Q: What does DFT-PBEsol give for Fe₇Pt [Cmmm]?
A: The net moment is 2.1 μB per atom.

Task: estimate the MACE-MPA-0 (machine-learned potential) result for Pu [Fddd] (+2.4% biaxial strain in the (010) plane) (remark: without LO-TO splitting).
Answer: top optical phonon 154 cm⁻¹

Q: What does DFT-r2SCAN give for Ag3Cu3Ga2 [Pmmm]?
A: The bulk modulus is 118 GPa.

Measurements on HgBrI (alloy, Cmc21) at ambient pressure find a band gap of 2.7 eV (approximate absorption edge from UV-vis diffuse reflectance).
Q: What does LDA (VWN) give for HgBrI [Cmc21] (at 4 GPa)?
A: The theoretical band gap is 0.9 eV.

Task: estimate the PET-OMat-S (machine-learned potential) result for Co₂GaNi [P4/mmm].
Answer: volume 12 Å³ per atom

Q: What does PET-MAD-S 1.6 (machine-learned potential) give for Ge₉Sn [I4̄] (+1.6% biaxial (001) strain at constant perpendicular cell length)?
A: The energy relative to the unstrained cell is 4.723 meV/atom and the mean in-plane stress, positive in tension is 1.911 GPa.

Task: estimate the vdW-DF-C09 result for In₄Sb₂SeSn [I4̄2m].
Answer: lowest optical phonon at the zone centre (negative if imaginary) 29.00 cm⁻¹

Task: estimate the DFT-PBEsol result for AlAsIn₃P₃ [Pmm2].
Answer: transverse speed of sound in a polycrystal 2.725 km/s and elastic Debye temperature 310.8 K

Q: What does DFT-HSE06 give for C₃Hf₃N₂Nb₂ [I4/mmm]?
A: The volume is 12 Å³ per atom.

Task: estimate the DFT-PBEsol result for Cs₂F₆KMo [Fm3̄m].
Answer: shear modulus (Hill average) 16.81 GPa, Young's modulus (Hill average) 43.92 GPa, elastic constant C11 80.12 GPa, elastic constant C12 16.58 GPa, elastic constant C44 10.66 GPa and largest spin moment on one atom 2.505 μB

Q: What does AM05 give for LaLuO3 [P3m1] (+1.5% uniaxial strain along [11-20], other dimensions held)?
A: The mean electron mass is 1.08 electron masses.

Task: estimate the DFT-PBEsol result for AuO₂Sb [R3̄m] ((0001)-plane biaxial strain: -3%).
Answer: energy relative to the unstrained cell 9.495 meV/atom and mean in-plane stress, positive in tension -2.780 GPa

Q: What does rVV10 give for In₂O₄Sr₃Te₂ [R3̄m] (external pressure of 3 GPa)?
A: The volume is 20 Å³ per atom.

Q: What does DFT (LDA) give for Co₃Rh [P6̄m2] (uniaxial strain ∥ [0001]: +1%, transverse dimensions constant)?
A: The density of states within about 0.2 eV of the Fermi level is 1.288 states/eV per atom, the mean Fermi velocity is 2.633 10⁵ m/s, the spin polarisation near the Fermi level is -8.01 % and the largest spin moment on one atom is 1.662 μB.

Q: What does TASK give for C₁₂H₆N₂O₂S₂ [P2₁/c] (external pressure of 2 GPa) (remark: doubtful)?
A: The hole mass (harmonic mean over directions) is 6.063 m_e.

Task: estimate the PET-OMat-S (machine-learned potential) result for Hf4AlC2As [P-6m2].
Answer: volume 16 Å³ per atom

Task: estimate the DFT-PBEsol result for Ge₄Ni₄Ti₃ [Immm] (external pressure of 9 GPa) (remark: doubtful: the average over energy may be far from the value at the Fermi level itself, and can even change the other way).
Answer: density of states within about 0.4 eV of the Fermi level 0.563 states/eV per atom

Q: What does DFT-HSE06 give for N₆Zn [C2] (+2.4% biaxial (010) strain at constant perpendicular cell length)?
A: The mean distance to the nearest neighbour is 1.282 Å, the shortest distance from N to its first shell of neighbours is 1.133 Å and the longest distance from N to its first shell of neighbours is 1.223 Å.

Task: estimate the PBEsol+SOC result for B1 scandium nitride.
Answer: density of states within about 0.2 eV of the Fermi level 0.029 states/eV per atom

Task: estimate the DFT-r2SCAN result for Rh7Sn3 [C2/m] (-3% uniaxial strain along [010]).
Answer: theoretical band gap 0.0 eV

Task: estimate the MS0 result for Ba₂GaPSn [P2₁/m] (remark: doubtful: it includes the strain energy of another functional's geometry).
Answer: energy of formation -0.9 eV per atom

Q: What does DFT-r2SCAN give for BaO₃Pd [P6₃/mmc]?
A: The lattice constant a is 5.703 Å, the lattice constant c is 5.258 Å, the density is 6.542 g/cm³ and the mean distance to the nearest neighbour is 2.182 Å.

Task: estimate the SevenNet-0 (machine-learned potential) result for Y4C3 [R-3m] (at 4 GPa).
Answer: volume 19 Å³ per atom

Task: estimate the DFT (LDA) result for AgO₄VZn [I4̄] (remark: doubtful: it includes the strain energy of another functional's geometry).
Answer: energy of formation -1.8 eV per atom

Q: What does MACE-MPA-0 (machine-learned potential) give for Co₂Ni₂Pt₃ [R3m]?
A: The volume is 13 Å³ per atom.

Q: What does vdW-DF-cx give for tin monophosphide [P3̄m1]?
A: The volume is 25 Å³ per atom.

In the lab, BiTe (P-3m1) shows a formation enthalpy of -0.1762 eV/atom (298 K, EMF of concentration cells).
Q: What does optB86b-vdW give for BiTe [Fm-3m] (remark: doubtful: it includes the strain energy of another functional's geometry)?
A: The energy of formation is -0.1 eV per atom.

Q: What does SevenNet-0 (machine-learned potential) give for RuSc₆Se₂ [P6̄2m]?
A: The lowest optical phonon at the zone centre (negative if imaginary) is 48.31 cm⁻¹.

Q: What does PET-OMAD-S (machine-learned potential) give for Si₅Sn₃ [Pmm2] (remark: without LO-TO splitting)?
A: The top optical phonon is 439 cm⁻¹.

Task: estimate the MVS result for post-perovskite alumina.
Answer: hole mass (harmonic mean over directions) 1.032 m_e

Q: What does DFT (LDA) give for C₅H₄O₃ [P2₁/c] (external pressure of 2 GPa)?
A: The theoretical smallest direct gap is 3.396 eV.

Task: estimate the rev-vdW-DF2 result for GaSe3 [Cmcm].
Answer: volume 23 Å³ per atom